Calculated properties

In the lab, MgGeN2 (Pna21) shows a band gap of 4.28 eV (film, optical transmittance). Within GGA-PBEsol, magnesium germanium nitride (MgGeN2) in R-3m (+2% biaxial strain in the (0001) plane, other dimensions held) is found to have a computed band gap of 2.10 eV. Within r²SCAN, In3PAs2 in Pmm2 (-1% biaxial strain in the (001) plane) is found to have an energy relative to the unstrained cell of 1.467 meV/atom and a mean in-plane stress, positive in tension of -0.863 GPa. Within PET-OMat-S (machine-learned potential), W4Ta in Fmmm is found to have a bulk modulus of 272 GPa. Li2SbNbO6 in R-3 was studied in HSE, where its computed smallest direct gap equals 4.731 eV. Fe2K4O5 in P2_1/c was studied in r²SCAN, where its largest spin moment on one atom equals 3.840 μB. Within PBE+D3(BJ), MoWS2Se2 in Cm (+3.6% uniaxial strain along [001]) is found to have a longest distance from W to its first shell of neighbours of 2.555 Å and a mean transverse strain of -0.794 %. Within WC, L12 Pd3Sn in Pm-3m (on the lattice of Pd3Ga) is found to have a computed band gap of 0.00 eV. PtSnS4 in P2/m (+1% biaxial strain in the (100) plane) was studied in HSE06@PBE, where its computed smallest direct gap equals 1.536 eV. Within GGA-PBEsol, Ge2Si in C2/m is found to have a shear modulus (Hill average) of 53.62 GPa, a Young's modulus (Hill average) of 130.7 GPa, a Poisson's ratio (Hill average) of 0.219, a Vickers hardness (empirical estimate) of 8.096 GPa and a longitudinal speed of sound in a polycrystal of 5.835 km/s. Ga2AlSb3 in C2/m (-1% biaxial strain in the (001) plane) was studied in r²SCAN+D4, where its density of states within about 0.2 eV of the Fermi level equals 0.336 states/eV per atom. Ruddlesden-Popper HfSr2O4 (at 4 GPa) was studied in MACE-MPA-0 (machine-learned potential), where its volume equals 15.1 Å³ per atom. In the lab, unstrained AlSb (F-43m) shows a smallest direct gap of 2.39 eV (extrapolated to 0 K). AlSb in F-43m (+0.8% uniaxial strain along [110]) was studied in r²SCAN+rVV10, where its computed smallest direct gap equals 1.992 eV. GaInN2 in P-4m2 was studied in GFN1-xTB (tight binding), where its volume equals 14.8 Å³ per atom. Within r²SCAN, Mo3WHf2N6 in P3m1 (at 6 GPa) is found to have a lattice constant a of 2.893 Å, a lattice constant c of 17.21 Å, a density of 12.15 g/cm³, a mean distance to the nearest neighbour of 2.189 Å, a shortest distance from N to its first shell of neighbours of 2.165 Å and a longest distance from N to its first shell of neighbours of 2.253 Å. Within GGA-PBEsol, lithium zinc phosphide (LiZnP) in F-43m (-0.5% uniaxial strain along [001]) (remark: doubtful) is found to have a mean transverse strain of 0.101 %. Experimentally, TiC (Fm-3m) has a volume of 10.13 Å³/atom (diffraction). Within r²SCAN, rocksalt titanium(IV) carbide in Fm-3m is found to have a volume of 10.2 Å³ per atom. Pb2ScTaO6 in P4/mmm was studied in LDA, where its volume equals 13.0 Å³ per atom. Within CHGNet 0.3.0 (machine-learned potential), L10 FeNi in P4/mmm (+1.8% shear strain between [110] and [001]) (remark: without LO-TO splitting) is found to have a highest zone-center phonon of 164 cm⁻¹. Within RPBE, HfWO4 in Cmmm is found to have a volume of 12.4 Å³ per atom. CdCo4Mn3O12 in Im-3 was studied in PBE+U, where its lattice constant a equals 7.344 Å. Within EAM (force field), W5Ti2 in Fmmm (+2% uniaxial strain along [100]) is found to have an energy relative to the unstrained cell of 5.644 meV/atom and a uniaxial stress, positive in tension of 5.472 GPa. As measured, GaAs (F-43m) has a volume of 22.59 Å³/atom (diffraction). WZ gallium monoarsenide was studied in PET-MAD-S 1.6 (machine-learned potential), where its volume equals 22.8 Å³ per atom. CoReGe2 in P2_1 was studied in TPSS (remark: doubtful), where its density of states within about 0.2 eV of the Fermi level equals 0.413 states/eV per atom. CuPt2 in I4/mmm was studied in GGA-PBE, where its density of states within about 0.2 eV of the Fermi level equals 1.201 states/eV per atom and its mean Fermi velocity equals 3.508 10⁵ m/s. MnIrGa2 in P4/mmm was studied in BLYP, where its density of states within about 0.2 eV of the Fermi level equals 0.388 states/eV per atom, its mean Fermi velocity equals 5.590 10⁵ m/s, its spin polarisation near the Fermi level equals -11.32 % and its largest spin moment on one atom equals 2.385 μB. MoSTe in P-3m1 was studied in PBE+D3(BJ), where its volume equals 20.5 Å³ per atom. Within MACE-MPA-0+D3(BJ) (machine-learned potential), PbAs2Nb2O9 in I4/mmm is found to have a lowest optical phonon at the zone centre (negative if imaginary) of -251.9 cm⁻¹. Within PET-OMAD-S+D3(BJ) (machine-learned potential), Sc2SeTe2 in R3m is found to have a volume of 25.2 Å³ per atom. Within LDA, PbTaNb2O6 in Amm2 is found to have a density of 8.952 g/cm³, a mean distance to the nearest neighbour of 2.054 Å, a lattice constant a of 2.846 Å, a lattice constant b of 11.94 Å, a lattice constant c of 7.317 Å and a mean distance from the Pb site to its 10 nearest neighbours of 2.751 Å. Pb2ZnMg2 in P2/c (on the lattice of Mg2ZnSn2) was studied in GGA-PBEsol, where its mean distance to the nearest neighbour equals 2.743 Å and its mean distance from the Pb site to its 9 nearest neighbours equals 3.145 Å. Within GGA-PBE, VNbCN in Pmm2 (at 4 GPa) is found to have a density of states within about 0.2 eV of the Fermi level of 0.701 states/eV per atom and a mean Fermi velocity of 2.762 10⁵ m/s. Cd3AsP in Cmme was studied in PET-MAD-S 1.6 (machine-learned potential), where its formation energy equals 0.03 eV per atom.